potassium lanthanum manganese oxide K₂La₂Mn₃O₁₀ (I4/mmm) | r2SCAN meta-GGA | maximum spin magnetic moment on a single atom 2.960 Bohr magnetons
GaAlAs2 (P-4m2) | DFT (PBEsol) (remark: doubtful) | static dielectric constant κ 13.8
titanium aluminum oxide TiAl₃O₆ (R3) | DFT (PBEsol) | density of states within about 0.2 eV of the Fermi energy 0.482 states/eV per atom | near-EF spin polarization 100 % | maximum spin magnetic moment on a single atom 0.860 Bohr magnetons
MnAs₃O₉ (P-1) | PBE+U | formation energy from the elements -1.67 eV atom⁻¹
Cs2RbMnF7 (P4/mbm) | r2SCAN meta-GGA | theoretical gap between occupied and unoccupied bands at the sampled k-points (may overestimate the band gap, reported as 0 below 0.1 eV) 2.13 eV
tantalum niobium carbide TaNbC (P3m1), P3m1-ordered, unlike-pair fraction 50% | DFT (PBE) | density of states within about 0.4 eV of the Fermi energy 0.375 states/eV per atom | energy difference ΔE with respect to the P3m1 arrangement having 40% dissimilar-atom pairs -0.995 meV/atom
Sc2AlN3 (Immm), +3% biaxial strain in the (001) plane | r2SCAN meta-GGA | unit cell dimension a 3.164 Å | length of lattice vector b 4.579 Å | lattice parameter c 9.106 Å | volumetric mass density 4.001 g/cc | average nearest-neighbor distance ⟨dNN⟩ 2.157 Å | distance from nitrogen to the closest atom in its first coordination shell 2.121 Å
titanium iridium silicide Ti₇IrSi₈ (Pm) | MACE-MPA-0 (machine-learned potential) | formation energy from the elements -0.70 eV atom⁻¹
Hf-Mo-Cr compound HfMo₂Cr (P2/m), [010], [100] shear strain component = +3.38% | DFT (PBEsol) | theoretical Eg 0.00 eV
PdAu (Fd-3m) | MACE-MPA-0 (machine-learned potential) | mean atomic volume 16.7 Å³ per atom
hafnium zirconium carbide HfZrC₂ (R-3m) | DFT-LDA | density of states within about 0.2 eV of the Fermi energy 0.152 states/eV per atom | average band velocity magnitude at EF 5.745 10⁵ m/s
chromium titanium niobium nitride CrTiNbN₃ (P-3m1), ε_[0001] = +2.4%, uniaxial | DFT (PBEsol) | unit cell dimension a 2.985 Å | lattice parameter c 14.76 Å | volumetric mass density 6.845 g/cc | average nearest-neighbor distance ⟨dNN⟩ 2.101 Å | distance from nitrogen to the closest atom in its first coordination shell 2.057 Å | first-shell N bond distance (max.) 2.187 Å
Ge₂SbGaTe₅ (P3m1) | PET-MAD-S 1.6 (machine-learned potential) (remark: doubtful: it includes the strain energy of another functional's geometry) | formation energy from the elements -0.12 eV atom⁻¹
tantalum niobium carbide Ta₂Nb₅C₇ (C2/m), C2/m-ordered, unlike-pair fraction 48% | DFT (PBEsol) | volumetric mass density 9.823 g/cc | average nearest-neighbor distance ⟨dNN⟩ 2.218 Å | unit cell dimension a 10.43 Å | length of lattice vector b 3.141 Å | lattice parameter c 9.441 Å | β (conventional cell) 95.67 degrees
barium strontium titanium oxide Ba₂SrTi₃O₉ (Cmmm), +1% (001) biaxial strain | MACE-MPA-0 (machine-learned potential) | strain energy 2.475 meV/atom | direction-averaged in-plane stress σip (positive for tension) 3.030 GPa
Zn₄ZrSb₂As₂ (P4/mmm), +3% (001) biaxial strain | DFT (PBEsol) (remark: doubtful) | strain energy 13.96 meV/atom
GaN (gallium nitride), +1.2% (11-20) biaxial strain | DFT (PBEsol) | strain energy 3.244 meV/atom
C₃Sn₃N₈ (P-6), at 10 gigapascals | GLLB-SC | theoretical Eg 1.08 eV
rhombohedral potassium hexafluoroarsenate (R-3) | DFT (PBE) | mean atomic volume 15.4 Å³ per atom; vs expt.: volume = 14.17 Å³/atom (291 K, diffraction)
CaCdGeP₂ (P6₃mc) | DFT (PBE) | C44 20.67 GPa | Poisson's ratio (Voigt–Reuss–Hill average) 0.281 | aggregate compressional wave velocity VP 4.628 km/s | isotropic aggregate VS 2.553 km/s | Debye temperature ΘD from the average sound velocity 293.0 K
gallium indium antimonide GaInSb₂ (P3m1) | DFT-LDA | bulk elastic modulus 50 GPa
VCo₆Ge₃Si₃ (P6mm) | PET-OMat-S (machine-learned potential) | modulus of rigidity (Hill average) 105.7 GPa | VRH Young's modulus 265.6 GPa | C11 300.8 GPa | C12 99.65 GPa | C13 106.5 GPa | C33 427.1 GPa
Ti-Co-Hg compound Ti₁₀CoHg₆ (P-31m) | DFT (PBE) | unit cell dimension a 8.286 Å | lattice parameter c 5.221 Å
niobium tungsten titanium oxide NbWTi₂O₈ (Immm), ε_[100] = +4.5%, uniaxial | DFT-LDA | density of states within about 0.4 eV of the Fermi energy 0.591 states/eV per atom | strain energy 17.98 meV/atom | uniaxial tensile stress (negative in compression) 11.89 GPa